[HSE06] CsScF4 (Pmmn): calculated smallest direct gap = 8.59 eV
[HSE06] Heusler Ru2HfSn (Fm-3m): calculated smallest direct gap = 0.39 eV, calculated energy gap including spin-orbit interaction = 0.33 eV
[HSE06] In3SbSe3 (Pm): calculated smallest direct gap = 0.95 eV
[HSE06] La2Cd2PdO7 (C2): calculated smallest direct gap = 2.90 eV, calculated energy gap including spin-orbit interaction = 2.81 eV
[r2SCAN+rVV10] GaAl3Te6 (Pm): calculated smallest direct gap = 1.13 eV
[HSE06] AgInZrF8 (C2/c): calculated smallest direct gap = 4.89 eV, calculated energy gap including spin-orbit interaction = 4.60 eV, density = 4.92 g cm⁻³, decomposition energy (negative if stable) = 24 meV atom⁻¹
[HSE06] Be4B6O13 (I-43m): calculated smallest direct gap = 8.61 eV, density = 3.04 g cm⁻³, decomposition energy (negative if stable) = 47 meV atom⁻¹
[HSE06] BaY2O4 (Pnma): calculated smallest direct gap = 4.84 eV, calculated energy gap including spin-orbit interaction = 4.83 eV
[HSE06] KTaSi2O7 (P4bm): calculated smallest direct gap = 5.77 eV, calculated energy gap including spin-orbit interaction = 5.65 eV
[HSE06] Ag2SnSe3 (Cc): calculated smallest direct gap = 1.16 eV, calculated energy gap including spin-orbit interaction = 1.10 eV; vs observed: Ag2SnSe3 (phase not stated): band gap = 0.81 eV (293 K, photoelectric gap, photoconductivity)
[HSE06] LiCa2InAs2Te (C2/m): calculated smallest direct gap = 1.23 eV, calculated energy gap including spin-orbit interaction = 1.07 eV
[HSE06] K2BiNbO6 (R-3): calculated smallest direct gap = 3.29 eV, calculated energy gap including spin-orbit interaction = 3.26 eV
[HSE06] Tm2GeO5 (P21/c) (remark: 4f levels left out): calculated smallest direct gap = 5.66 eV
[HSE06] In2SCl4 (P-1): calculated smallest direct gap = 3.55 eV
[HSE06] CdBeSe2 (Cc): calculated smallest direct gap = 2.85 eV
[r2SCANh] Sr3Bi2Al2O3 (P3): calculated smallest direct gap = 1.60 eV, calculated energy gap including spin-orbit interaction = 1.16 eV, density = 4.78 g cm⁻³, decomposition energy (negative if stable) = 126 meV atom⁻¹
[r2SCANh] YMoO3 (Pnma): calculated smallest direct gap = 2.53 eV, calculated energy gap including spin-orbit interaction = 2.53 eV, density = 6.38 g cm⁻³
[HSE06] LiVO3·H2O (P2_1/m): calculated smallest direct gap = 4.37 eV
[HSE06] RbGaPo2 (I4/mcm): calculated smallest direct gap = 1.44 eV, calculated energy gap including spin-orbit interaction = 0.45 eV
[HSE06] Sr2Si5N8 (Pmn2_1): calculated smallest direct gap = 4.51 eV, calculated energy gap including spin-orbit interaction = 4.46 eV; vs observed: band gap = 4.68 eV (orthorhombic, powder, diffuse reflection spectroscopy), optical gap = 4.68 eV (at an unstated temperature, by diffuse reflection, on a powder)
[HSE06] CsSbO2 (C2/c): calculated smallest direct gap = 3.47 eV, calculated energy gap including spin-orbit interaction = 3.46 eV
[HSE06] SnO (Pca2_1): calculated smallest direct gap = 2.63 eV; vs observed: SnO (P4/nmm): smallest direct gap = 2.27 eV
[r2SCAN+rVV10] K2BeGeTe4 (I-42m): calculated smallest direct gap = 0.91 eV
[HSE06] FeAl2VO6 (R3): calculated smallest direct gap = 2.56 eV, density = 4.60 g cm⁻³, decomposition energy (negative if stable) = 30 meV atom⁻¹
[HSE06] Hg2Ta2O7 (P3_121): calculated smallest direct gap = 2.34 eV, calculated energy gap including spin-orbit interaction = 2.31 eV; vs observed: Hg2Ta2O7 (Fd-3m): band gap = 1.8 eV (n-type electrode)
[HSE06] CuAlO2 (P4_12_12): calculated smallest direct gap = 3.01 eV, density = 4.29 g cm⁻³, decomposition energy (negative if stable) = 142 meV atom⁻¹; vs observed: CuAlO2 (delafossite, R-3m): density = 5.06 g/cm³
[HSE06] Hf2GeSeS4 (P3m1): calculated smallest direct gap = 1.80 eV, calculated energy gap including spin-orbit interaction = 1.21 eV, density = 4.92 g cm⁻³, decomposition energy (negative if stable) = 20 meV atom⁻¹
[HSE06] Zr2O3Te (P2_1/c): calculated smallest direct gap = 1.65 eV
[HSE06] CsTe2O6 (R-3m): calculated smallest direct gap = 1.54 eV, calculated energy gap including spin-orbit interaction = 1.52 eV; vs observed: band gap = 1.36 eV (powder, diffuse reflectance)
[HSE06] Cs6ZnAs2Se (R-3m): calculated smallest direct gap = 1.91 eV, calculated energy gap including spin-orbit interaction = 1.53 eV
[HSEsol] BaPbSe2 (P2_1/c): calculated smallest direct gap = 1.83 eV, density = 6.28 g cm⁻³, decomposition energy (negative if stable) = 13 meV atom⁻¹
[HSE06] Sc6WO12 (R-3): calculated smallest direct gap = 4.84 eV